Simulation summary

- Nb, (110) thin film, roughly 9 Å in thickness, outermost Nb sites occupied by Mo: PBE mean NN distance 2.649 angstrom, vertical height h between the lowest and highest atoms 6.551 angstrom, distance from a substituent to the closest unsubstituted atom of the slab 2.649 angstrom
- CoPtOSe(11-20) surface in No. 160, slab thickness = 7.7 Å: PBEsol γ<sub>surf</sub> 0.66 J/m^2
- RhPb2 in I4/mcm, (101) surface, 6.6 Å film: optB88-vdW DOS within ~0.2 eV of E<sub>F</sub> 0.569 states/eV per atom
- tetragonal KHF<sub>2</sub>(100) surface, slab thickness = 14.0 Å: PBEsol electron affinity 1.41 eV
- MoWS<sub>2</sub>Se<sub>2</sub> in No. 6, nanosheet, 1 layer thick: LDA ionization potential 5.75 eV
- Pd<sub>2</sub>SrAsP in No. 107, Sr<sub>i</sub><sup>×</sup>, supercell size: 25 atoms: r²SCAN largest atomic shift in the host crystal 2.505 angstrom
- Ga3Al3PSb5 in P3m1, neutral Al vacancy (site 1 of 3), 36-atom cell, from the pure elements: PET-OMat-S (machine-learned potential) defect formation energy 2.15 eV
- thortveitite-type In<sub>2</sub>Ge<sub>2</sub>O<sub>7</sub>(110) surface, slab thickness = 5.3 Å: optB86b-vdW computed bandgap 1.52 eV; vs experiment: bulk In2Ge2O7 (C2/m): band gap 4.43 eV
- rutile-type SiO<sub>2</sub>(110) surface, slab thickness = 11.9 Å: HSE06@PBE computed minimum vertical band gap 5.832 eV; vs experiment: bulk SiO2 (P42/mnm): optical gap 8.75 eV (single crystal, 290 K, optical absorption threshold)
- Bi<sub>2</sub>AuAgSr<sub>2</sub>(11-20) surface in No. 187, slab thickness = 4.9 Å: HSE06+D3(BJ) computed bandgap 1.06 eV
- AuCuHgI4 in P222: HSE06 computed bandgap 1.36 eV
- ScAlO3 in R32, Zn substituting for Al, 1 in 8: r²SCAN cell length a 5.091 angstrom, lattice parameter c 13.68 angstrom, average of the 6 shortest interatomic distances from the doping site 2.095 angstrom, relative change in mean atomic volume 1.345 %
- Cr<sub>2</sub>Nb<sub>2</sub>CN in No. 99: WC DOS within ~0.2 eV of E<sub>F</sub> 0.417 states/eV per atom
- GaAlO3 in R-3, Pb substituting for Ga, 1 in 8: PBEsol net magnetic moment of the simulation cell (spin only) 0.926 Bohr magnetons, maximum spin magnetic moment on a single atom 0.135 Bohr magnetons
- W<sub>3</sub>TaS<sub>6</sub>Te<sub>2</sub> in No. 156, I<sub>Te</sub> (9-fold site), substitution level 1/6: r²SCAN (remark: doubtful) DOS within ~0.4 eV of E<sub>F</sub> 0.170 states/eV per atom
- kesterite-type SnZnCu<sub>2</sub>S<sub>4</sub>: PBE cell length a 5.468 angstrom, lattice parameter c 10.94 angstrom; vs experiment: a = 5.433, c = 10.837 Å (kesterite, 298 K, powder XRD)
- Ti2AlGaO6 in R3: PBEsol net magnetization 0.20 μB/atom
- GeSi3O8 in C2/m, neutral Si vacancy (site 1 of 2), 36-atom cell: PBEsol (remark: doubtful: the moment doesn't fit the electron count, so bands are partly filled on this k-mesh) net magnetic moment of the simulation cell (spin only) 3.241 Bohr magnetons, maximum spin magnetic moment on a single atom 0.374 Bohr magnetons
- Mo2WSeS5, sheet: PBE (remark: doubtful: it includes the strain energy of another functional's geometry) mixing enthalpy ΔH<sub>mix</sub> with respect to Mo<sub>3</sub>SeS<sub>5</sub> and W<sub>3</sub>SeS<sub>5</sub> in the same 2D structure -1.902 meV atom⁻¹
- CeS(110) surface in No. 225, slab thickness = 7.9 Å: WC (remark: doubtful) DOS within ~0.2 eV of E<sub>F</sub> 2.269 states/eV per atom
- NbAlMg<sub>2</sub>O<sub>6</sub> in No. 146: PBE ΔH<sub>f</sub> -2.81 eV/atom
- InSc<sub>3</sub>YN<sub>5</sub> in No. 160, O<sub>N</sub> (site 4 of 5), substitution level 1/15: SCAN (remark: doubtful: it includes the strain energy of another functional's geometry) energy of substitution -2.93 eV
- PtTiSi<sub>2</sub>(100) surface in No. 31, slab thickness = 8.0 Å: r²SCAN DOS within ~0.2 eV of E<sub>F</sub> 0.433 states/eV per atom
- Mo<sub>3</sub>WS<sub>8</sub> in No. 8, nanosheet, 1 layer thick: MACE-MPA-0 (machine-learned potential) (remark: doubtful: it includes the strain energy of another functional's geometry) ΔH<sub>f</sub> -0.85 eV/atom